In2Te (space group P-3m1) / r2SCAN / unit cell dimension a 4.388 Å / c 5.586 Å
Mn2FeAl3 (space group P4/mmm), Ga substituting for Al (13-fold site), 1 in 12 / r2SCAN / unit cell dimension a 2.826 Å / c 9.761 Å / average nearest-neighbor distance at the 13-coordinate dopant site 2.646 Å / ΔV/V (per-atom volumes) 0.082 %
Cu4Zn5 (space group I4/mmm), Cd substituting for Zn (next to 6 Cu and 6 Zn), 1 in 15 / r2SCAN / unit cell dimension a 8.002 Å / c 3.639 Å / average nearest-neighbor distance at the 12-coordinate dopant site 2.696 Å / ΔV/V (per-atom volumes) 2.142 %
Mn2Ni (space group Pnma) / PBEsol (remark: doubtful) / unit cell dimension a 4.971 Å / cell length b 3.473 Å / c 7.489 Å
Rb2HgO2 (space group I4/mmm) / HSE06 / unit cell dimension a 4.181 Å / c 14.29 Å / density ρ 5.366 g cm⁻³ / mean distance to the closest neighbouring atom 2.290 Å / minimum nearest-neighbour distance 1.958 Å [lab value: a = 4.13, c = 14.19 Å (powder, diffraction)]
In8N5As3 (space group P3m1) / r2SCAN / unit cell dimension a 3.814 Å / c 25.04 Å
MgCd3Te4 (space group I-42m) / r2SCAN / unit cell dimension a 6.559 Å / c 12.98 Å
AgCu5 (space group P4/mmm) / r2SCAN / unit cell dimension a 2.656 Å / c 10.60 Å
Cu3Au-type PtNi3, Ga atom occupying a Pt lattice site, substitution level 1/8 / r2SCAN / unit cell dimension a 3.616 Å / average nearest-neighbor distance at the 12-coordinate dopant site 2.540 Å / ΔV/V (per-atom volumes) -0.529 %
Ti3Ir2NiInAl2 (space group Amm2) / r2SCAN / unit cell dimension a 3.046 Å / cell length b 12.51 Å / c 7.229 Å
ZnGa3Al12 (space group P4/mmm) / r2SCAN / unit cell dimension a 4.033 Å / c 15.78 Å
RbAu3Si (space group R3) / r2SCAN / unit cell dimension a 6.809 Å / c 8.756 Å
tetradymite (Bi2Te2S), Gd atom occupying a Bi lattice site, substitution level 1/14 / rVV10 / unit cell dimension a 4.337 Å / c 30.27 Å / average nearest-neighbor distance at the 6-coordinate dopant site 2.987 Å / ΔV/V (per-atom volumes) -0.024 %
ScHf2Pt2 (space group P4/mbm), Ti atom occupying a Sc lattice site, substitution level 1/6 / r2SCAN / unit cell dimension a 7.547 Å / c 3.400 Å / average nearest-neighbor distance at the 14-coordinate dopant site 3.131 Å / ΔV/V (per-atom volumes) -0.651 %
Mo5Si3 (space group C2/c), Au atom occupying a Mo lattice site (6-fold site), substitution level 1/20 / r2SCAN / unit cell dimension a 10.82 Å / cell length b 9.627 Å / c 4.936 Å / average nearest-neighbor distance at the 6-coordinate dopant site 2.584 Å / ΔV/V (per-atom volumes) 0.611 %
Mg4NiAu2 (space group R-3m) / r2SCAN / unit cell dimension a 4.476 Å / c 21.77 Å / density ρ 7.253 g cm⁻³ / mean distance to the closest neighbouring atom 2.714 Å / minimum nearest-neighbour distance 2.690 Å
Hf4Se5Te3 (space group P3m1), Sb atom occupying a Se lattice site (site 3 of 5), substitution level 1/15 / r2SCAN+D3(BJ) / unit cell dimension a 3.818 Å / c 25.86 Å / average nearest-neighbor distance at the 3-coordinate dopant site 2.828 Å / ΔV/V (per-atom volumes) 0.195 %
CsAgPSe3 (space group P2_1/c), S atom occupying a P lattice site, substitution level 1/4 / r2SCAN / unit cell dimension a 6.848 Å / cell length b 12.70 Å / c 10.56 Å / average nearest-neighbor distance at the 4-coordinate dopant site 2.436 Å / ΔV/V (per-atom volumes) 1.002 %
K2PtSb2 (space group Cmcm) / HSE06 / unit cell dimension a 7.130 Å / cell length b 14.31 Å / c 6.596 Å / density ρ 5.101 g cm⁻³ / mean distance to the closest neighbouring atom 2.974 Å / minimum nearest-neighbour distance 2.661 Å
TiSn2S6, Sc atom occupying a Ti lattice site in a sheet, substitution level 1/4 / r2SCAN / unit cell dimension a 6.277 Å / geometric thickness (center to center of the outermost atoms) 2.955 Å / average nearest-neighbor distance at the 6-coordinate dopant site 2.602 Å / areal strain based on area per atom 0.416 %
TiIrCo4 (space group F-43m), Rh atom occupying a Co lattice site, substitution level 1/16 / r2SCAN (remark: doubtful) / unit cell dimension a 6.662 Å / average nearest-neighbor distance at the 6-coordinate dopant site 2.427 Å / ΔV/V (per-atom volumes) 1.698 %
AgCNS (space group Pnnm) / HSE06 / unit cell dimension a 7.202 Å / cell length b 11.48 Å / c 4.271 Å [lab value: a = 7.043, b = 11.219, c = 4.083 Å (diffraction, on the paper's own axes)]
Mg3Cd3S2Te4 (space group P1), Se atom occupying a Te lattice site (site 3 of 4), substitution level 1/12 / r2SCAN / unit cell dimension a 4.441 Å / cell length b 8.851 Å / c 9.709 Å / average nearest-neighbor distance at the 4-coordinate dopant site 2.649 Å / ΔV/V (per-atom volumes) -1.153 %
WIrO6 (space group Fm-3m), Mo atom occupying a W lattice site, substitution level 1/4 / r2SCAN / unit cell dimension a 7.529 Å / average nearest-neighbor distance at the 6-coordinate dopant site 1.889 Å